Simulation summary

BaMnSb<sub>2</sub>O<sub>8</sub> (#12), on the lattice of BaMnAs2O8 by PBEsol+DMFT -> highest long-lived on-site d-electron moment in the paramagnetic (PM) phase 2.914 Bohr magnetons, largest instantaneous d-shell moment m<sub>inst</sub> 3.116 Bohr magnetons
NaTiS2 (P-3m1) by r²SCAN -> K<sub>0</sub> 67 GPa
GdOCl (#129) by sX-LDA -> net spin moment 2.3 μ_B/atom
Pb5HgSeTe5 (P3m1) by WC -> calculated band-gap energy 0.7 eV
V3NiO8 (Cm) by r²SCAN -> electronic DOS in a window of about ±0.4 eV centered on the Fermi energy 0.193 states/eV per atom, DOS spin polarization near E<sub>F</sub> 97.73 %, highest spin magnetic moment among all atomic sites 1.460 Bohr magnetons
PbZrO<sub>3</sub> (#167) by HSE06 -> V/N 14 Å^3/atom [expt.: PbZrO3 (Pbam): volume 14.27 Å³/atom (100 K, diffraction)]
Sr<sub>4</sub>Li<sub>3</sub>AgTe<sub>4</sub>F<sub>4</sub> (#121), -3% uniaxial strain along [110], other dimensions held by r²SCAN (remark: doubtful) -> direction-averaged hole mass m<sub>h</sub> (harmonic mean) 0.571 m_e
PbGe<sub>3</sub> (#160) by PET-OMAD-S (machine-learned potential) (remark: without LO-TO splitting) -> highest optical phonon frequency at Γ 254 cm-1
Zr<sub>2</sub>CuGa<sub>3</sub> (#166) by r²SCAN -> density 7.678 g/cm3, average nearest-neighbor distance 2.708 Å, unit-cell edge length a 5.239 Å, cell length c 12.42 Å, ⟨d⟩ from the Cu site to its 6 NNs 2.564 Å
Sn4O4TeS3 (I4mm) by HSE06+D3(BJ) -> calculated band-gap energy 0.0 eV
Au<sub>2</sub>SiS<sub>2</sub>Se (#44) by HSE06 (remark: doubtful: it includes the strain energy of another functional's geometry) -> formation energy per atom -0.2 eV per atom
CuAuSn (#139), +1.2% uniaxial strain along [100] by HSE06 -> V/N 18 Å^3/atom
NaHgF<sub>3</sub> (#161) by LDA (remark: doubtful: it relaxed to a cell whose proportions differ from the given one's by over 8%) -> formation energy per atom -2.4 eV per atom
MnCoGe (#107) by PBEsol -> V/N 12 Å^3/atom
Mn<sub>2</sub>GeBr<sub>6</sub> (#162), P-31m order with 67% unlike pairs by rev-vdW-DF2 -> V/N 27 Å^3/atom
NaSrRhF6 (P312), +2.4% biaxial strain parallel to (0001), zero out-of-plane strain by r²SCAN -> E(ε) − E(0) 5.687 meV per atom, mean biaxial stress (tension positive) 2.956 GPa
RuGaCl6 (R-3), -3% biaxial strain in the (0001) plane by HSE06 -> strain perpendicular to the (0001) plane 2.034 %
H<sub>3</sub>CdSCl<sub>3</sub> (#6) by r2SCAN+D3(BJ) -> average electron effective mass 0.27 m_e
C<sub>5</sub>H<sub>6</sub>N<sub>4</sub>O (#4) by r2SCAN+D3(BJ)-ATM (remark: doubtful) -> direction-averaged hole mass m<sub>h</sub> (harmonic mean) 7.928 m_e
Fe<sub>3</sub>GaCd<sub>2</sub> (#123), on the lattice of Fe3GaAl2 by PBEsol (remark: doubtful) -> net spin moment 0.7 μ_B/atom
Ba<sub>2</sub>Sc<sub>2</sub>O<sub>5</sub> (#123) by mBEEF -> formation energy per atom -3.4 eV per atom
HfW<sub>3</sub>N<sub>4</sub> (#12) by PET-MAD-S 1.6 (machine-learned potential) -> V/N 10 Å^3/atom
Sr2SH2 (I4/mmm) by PET-MAD-S 1.6 (machine-learned potential) -> formation energy per atom -1.3 eV per atom
MnRh<sub>5</sub>Au<sub>2</sub> (#139) by MACE-MPA-0 (machine-learned potential) (remark: not the ground state) -> V/N 15 Å^3/atom